DFT results

When the (0001) surface of α-quartz GeO2 (P3221) (5.8 Å film) is calculated with HSE06@PBE, the calculated band gap is 3.78 eV. Measurements on bulk GeO2 (hexagonal, quartz type, P3121) find a band gap of 6.6 eV.
We ran HSE06 on the (1 1 0) surface of zinc-blende indium antimonide (F-43m, No. 216) (4.7 Å film) and found that its ionization potential is 5.21 eV. As measured, it has an ionisation energy of 4.84 eV (single crystal, (110) face, 1x1 surface).
When Ga incorporated on the Si sublattice (site 2 of 4) in cobalt platinum nickel silicide (CoPtNi2Si4) (Pm, No. 6) (25% Ga) is calculated with LDA, the density of states within about 0.4 eV of the Fermi level is 0.373 states/eV per atom.
We ran PBE on the (10-10) surface of δ-AuSn (P63/mmc) (11.5 Å film) and found that its surface energy is 0.54 J/m².
We ran PET-MAD-S 1.6+D3(BJ) (machine-learned potential) on a 2D sheet of indium monosulfide (P-6m2, No. 187) (1 layer) and found that its cleavage energy is 0.30 J/m².
We ran rev-vdW-DF2 on Sb incorporated on the Te sublattice (next to 3 Mo) in niobium molybdenum telluride (NbMoTe4) (P-6m2, No. 187) (under +2.4% of biaxial strain in the (0001) plane, 25% Sb) and found that its lattice constant a is 3.690 Å, its lattice constant c is 13.55 Å, its mean distance from the doped site to its 3 nearest neighbours is 2.761 Å and its change in volume per atom is -1.003 %.
When magnesium zinc oxide (Mg2ZnO3) (Immm, No. 71) is calculated with PBE, the calculated band gap is 2.70 eV.
When iron(II) oxide (Fm-3m, No. 225) is calculated with PBE, the lattice constant a is 4.309 Å, the density is 5.963 g/cm³, the mean distance to the nearest neighbour is 2.155 Å and the mean distance from Fe to its 6 nearest neighbours is 2.155 Å. As measured, it has a = 4.307 Å (rock-salt, X-ray powder diffraction) and a density of 5.7 g/cm³ (wüstite).
We ran LDA on a 2D sheet of molybdenum diselenide and found that its ionization potential is 5.57 eV.
When the (100) surface of YSc2In2N5 (C2/m) (4.7 Å film) is calculated with PBE, the work function is 5.00 eV.
We ran PBE on the (11-20) surface of CoPtSi4 (R-3m) (7.8 Å film) and found that its density of states within about 0.2 eV of the Fermi level is 0.422 states/eV per atom.
When the (0 1 0) surface of disilicon dinitride oxide (Cmc2_1, No. 36) (5.5 Å film) is calculated with HSE06, the ionization potential is 7.26 eV.
When Bi incorporated on the Ge sublattice (next to 2 Ge, 4 Ni and 2 Pd) in Ni3PdGe2Si2 (Pm, No. 6) (25% Bi) is calculated with r2SCAN, the density of states within about 0.4 eV of the Fermi level is 0.334 states/eV per atom.
When the (0 1 0) surface of ordered Ta0.5Nb0.5Al3 (C2/m, No. 12) (9.6 Å film) is calculated with PBEsol, the mean distance to the nearest neighbour is 2.692 Å, the distance between the film's outermost nuclei is 7.715 Å and the shortest distance between two atoms is 2.644 Å.
When the (0 1 0) surface of SnGeSb2Te5 (Cm, No. 8) (6.2 Å film) is calculated with PBEsol (remark: doubtful: it includes the strain energy of another functional's geometry), the surface energy is 0.20 J/m².
When ordered CoNiAl1.5In0.5 (I4mm, No. 107) is calculated with PBEsol, the volume is 12.4 Å³ per atom.
We ran PBEsol on zirconium silicate (I4_1/amd, No. 141) and found that its density is 4.644 g/cm³, its mean distance to the nearest neighbour is 1.720 Å, its lattice constant c is 5.990 Å and its mean distance from Zr to its 8 nearest neighbours is 2.193 Å. As measured, it has a density of 4.6 g/cm³ (zircon, 298 K) and a = 6.605, c = 5.998 Å (synchrotron powder X-ray diffraction).
We ran PBEsol on the (110) surface of Ti2TaWN2 (P4mm) (4.3 Å film) and found that its density of states within about 0.2 eV of the Fermi level is 0.759 states/eV per atom.
We ran PBE on AgIn (C2/m) and found that its lattice constant a is 5.199 Å, its lattice constant b is 3.588 Å, its lattice constant c is 4.964 Å, its density is 8.511 g/cm³, its mean distance to the nearest neighbour is 2.909 Å and its β of the conventional cell is 110.2 °.
When the (11-20) surface of hafnium tungsten nitride (HfWN2) (P-6m2, No. 187) (8.8 Å film) is calculated with PBEsol, the density of states within about 0.2 eV of the Fermi level is 0.473 states/eV per atom.
We ran PBEsol on a neutral Ti-on-Si antisite in C54 TiSi2 (Fddd) (36-atom cell) and found that its mean outward shift of the defect site's first shell of neighbours is 0.029 Å and its largest shift of a host atom is 0.136 Å.
We ran PBEsol on Pb incorporated on the In sublattice in CuPt-ordered In0.5Ga0.5As (1 in 7) (remark: doubtful) and found that its substitution energy is 1.24 eV.
We ran PBE on the (1 0 0) surface of lead tin selenide (PbSnSe2) (P4/nmm, No. 129) (6.5 Å film) and found that its mean distance to the nearest neighbour is 2.733 Å, its distance between the film's outermost nuclei is 4.236 Å and its shortest distance between two atoms is 2.563 Å.
We ran PBEsol on NaLiTaNbO6 (R3) and found that its mean electron mass is 1.12 electron masses.
We ran PBE0 on a neutral Zn vacancy (next to 1 S and 3 Se) in ordered ZnS0.5Se0.5 (P3m1, No. 156) (36-atom cell) (remark: doubtful: the step to a band edge, which was taken from another method's bands, may not hold here) and found that its calculated gap between filled and empty levels is 1.143 eV.
We ran PBEsol on FeNi2Zn (Pmmm) and found that its energy of formation is -0.12 eV per atom.
When HfGeZrTiO8 (P2, No. 3) is calculated with PBEsol+U (remark: doubtful), the mean electron mass is 1.13 electron masses.
We ran PET-MAD-S 1.6 (machine-learned potential) on hafnium zirconium titanium nitride (HfZrTiN3) (P3m1, No. 156) and found that its bulk modulus is 221 GPa.
We ran SevenNet-0 (machine-learned potential) on Al2B2As3Sb (P1, No. 1) and found that its volume is 19.3 Å³ per atom.
When lithium gallium aluminum oxide (Li3GaAl2O6) (C2/m, No. 12) is calculated with HSE06@PBE, the calculated band gap is 6.99 eV.
When the (11-20) surface of CrN (P-6m2) (6.7 Å film) is calculated with PBE, the density of states within about 0.2 eV of the Fermi level is 0.975 states/eV per atom.
When a (10-10)-cut slab of magnesium oxide (about 14 Å thick) is calculated with HSE06@PBE, the ionization potential is 6.78 eV.